DFT results

| formula | space group | system | measured | theory | remark | result |
|---|---|---|---|---|---|---|
| MnO6RuY2 | Fm-3m | - | - | LDA | - | lowest Γ-point phonon frequency excluding acoustic modes (imaginary reported as negative) -331.0 cm^-1 |
| LiGaO2 | P4/mmm | +1.6% uniaxial strain along [001] | - | PBE+D3 | doubtful | average electron effective mass 0.15 m₀ |
| LiMnAs | P4/nmm | - | - | PBE | - | magnetization M 0.54 μB/atom |
| AgAlMo2O8 | P-3m1 | under an applied pressure of 1.5 GPa | - | PBEsol | - | average volume per atom 13.6 A^3/atom |
| GeO4Si | C2221 | -1% strain applied along the [001] axis | - | PET-OMat-S (machine-learned potential) | - | average volume per atom 15.2 A^3/atom |
| C2Nb3V | P3m1 | under +1.5% shear between [1-100] and [11-20] | - | PBE | doubtful: the k-mesh, or the interpolation on it, may be too coarse | lowest Γ-point phonon frequency excluding acoustic modes (imaginary reported as negative) 49.58 cm^-1 |
| WMoO6 | P4/n | - | - | PBE | doubtful | average electron effective mass 0.24 m₀ |
| AlCu2InO4 | P-6m2 | under an applied pressure of 6 GPa | - | PBEsol | doubtful: the differences between the cells may be largely numerical noise or rounding | average electron effective mass 0.66 m₀ |
| AlN2W | P3m1 | under biaxial strain of +1.2% in the (0001) plane | - | PW91 | - | electronic density of states near the Fermi level (within about 0.2 eV) 0.691 states/eV per atom; mean Fermi velocity ⟨vF⟩ 2.357 10⁵ m/s |
| AsNb2P3Ta2 | C2 | -1% strain applied along the [100] axis | - | LDA | doubtful | electronic density of states near the Fermi level (within about 0.2 eV) 0.107 states/eV per atom |
| F6MgMn2 | P-3m1 | - | - | PBE | not the ground state | D_calc 3.999 g/cc; mean NN distance 2.192 Å; unit cell dimension a 3.660 Å; cell parameter along the c axis 8.882 Å; average distance from the Mn site to its 8 nearest neighbors 2.257 Å |
| Ag | C2/m | under biaxial strain of +1.2% in the (001) plane | unstrained Ag (Fm-3m): volume 17.05 Å³/atom (293 K, diffraction) | SCC-DFTB (tight binding) | - | average volume per atom 19.3 A^3/atom |